With SevenNet-0 (machine-learned potential), we obtain for Al4Ni3Ag (R-3m, No. 166) a single-crystal elastic constant C44 of 59.12 GPa, an ω_max(Γ) of the simulation cell of 370.0 cm^-1, a ΔE_mix vs. R-3m AlAg and R-3m AlNi of 56.79 meV/atom, a ν (Hill average) of 0.371, a longitudinal wave speed cL in a polycrystal of 5.578 km s⁻¹ and a transverse elastic wave velocity in the polycrystal of 2.526 km s⁻¹.
With MACE-MPA-0 (machine-learned potential), we obtain for MgGeSn2O6 (R3, No. 146) a single-crystal elastic constant C44 of 41.59 GPa, a ν (Hill average) of 0.351, a longitudinal wave speed cL in a polycrystal of 5.674 km s⁻¹, a transverse elastic wave velocity in the polycrystal of 2.721 km s⁻¹ and an elastic Debye temperature θD of 390.9 K.
Calculations on Ga2TeSe (P-6m2) with PET-OMat-S+D3(BJ) (machine-learned potential) yield a single-crystal elastic constant C44 of 9.29 GPa.
With PET-OMat-S (machine-learned potential), we obtain for TiNbCN (P3m1) a single-crystal elastic constant C44 of 52.34 GPa and a ν (Hill average) of 0.310. Experiment gives TiNbCN (alloy, Fm-3m) a Poisson's ratio of 0.22 (sound velocity).
With PET-OMAD-S (machine-learned potential), we obtain for Ga4Al3P7 (R3m, No. 160) a single-crystal elastic constant C44 of 38.34 GPa, a ν (Hill average) of 0.269 and a theoretical Vickers hardness (Hv, empirical model) of 6.631 GPa.
With MACE-MPA-0 (machine-learned potential), we obtain for Si8Ge3C3Sn2 (P3m1, No. 156) (remark: doubtful: it relaxed to a cell whose proportions differ from the given one's by over 8%) a single-crystal elastic constant C44 of 18.59 GPa, an ω_max(Γ) of the simulation cell of 634.0 cm^-1 and a ΔE_mix vs. P3m1 Si4Ge3Sn and P3m1 Si4C3Sn of 71.47 meV/atom.
With PET-MAD-S 1.6 (machine-learned potential), we obtain for LaPt2GeSi (P4/nmm, No. 129) a single-crystal elastic constant C44 of 49.98 GPa.
With PET-MAD-S 1.6 (machine-learned potential), we obtain for TiHfCN (P4/mmm, No. 123) a single-crystal elastic constant C44 of 144.6 GPa, a ν (Hill average) of 0.233, a longitudinal wave speed cL in a polycrystal of 7.150 km s⁻¹, a transverse elastic wave velocity in the polycrystal of 4.221 km s⁻¹ and an elastic Debye temperature θD of 624.0 K. As measured, TiHfCN (alloy, Fm-3m) has a Poisson's ratio of 0.21 (sound velocity).